First-principles data

formula	space group	case	theory	remark	magnetization M [μ_B/atom]	observed
MgFeClBr3	-	two-dimensional (2D) nanosheet	HSE03	-	0.7	-
orthorhombic CoPt2Ni	Pmmm	-	DFT-PBE	-	0.9	-
ScHfFe4	F-43m	-	DFT-PBE	-	1.0	-
trigonal CuCdVF6	P-31c	-	PBE+U	-	0.2	-
orthorhombic FeSe	Cmme	+3% [010] uniaxial strain, lateral dimensions fixed	rev-vdW-DF2	-	0.0	-
hexagonal Co2Cu2InAl	P-6m2	-	DFT-PBE	-	0.3	-
trigonal SrMn2As2	P-3m1	-	DFT-r2SCAN	not the ground state	1.3	-
orthorhombic Ir3Co	Cmmm	(001) in-plane biaxial strain of +0.75%	DFT-PBEsol	-	0.0	-
tetragonal RuCoGeAl	P4mm	-	revPBE	-	0.1	-
orthorhombic NaCoCl3	Cmcm	(001) in-plane biaxial strain of -0.8%	DFT-PBEsol	-	0.6	-
orthorhombic Fe2V4O13	Fmmm	-	PBE+U	-	0.5	-
rhombohedral Eu2TeSe	R-3m	-	DFT-PBE	-	3.5	-
orthorhombic HfTaTi2O8	Cmmm	-	DFT-PBE	-	0.1	-
MnTe	-	two-dimensional (2D) nanosheet, lattice parameters set to CuTe values	LDA (VWN)	-	0.7	-
orthorhombic NiAg	Cmmm	-	DFT-PBE	-	0.2	-
B2 NiMn	Pm-3m	at p = 5 GPa	rSCAN	-	2.3	-
B2 CoSi	-	-	rSCAN	-	0.4	-
orthorhombic TiTaO4	Cmmm	-	DFT-PBEsol	-	0.1	-
FePt2Ni9	Cmmm	-	DFT-PBEsol	-	0.8	-
tetragonal SrRuO3	I4/mcm	uniaxial strain ε = -2.4% along [100]	DFT-PBEsol	-	0.3	unstrained SrRuO3 (orthorhombic perovskite, Pnma): saturation moment per atom = 0.32 μB (single crystal, magnetization)
rhombohedral Li4Co3NiO8	R-3m	-	DFT (LDA)	-	0.1	-
GdNiSb	F-43m	-	DFT-PBEsol	-	2.3	-
rhombohedral Sc2CuO4	R3m	-	DFT-PBEsol	doubtful	0.1	-
monoclinic FeCo2Ni3	P2/m	(001) in-plane biaxial strain of +1%	DFT (LDA)	-	1.3	-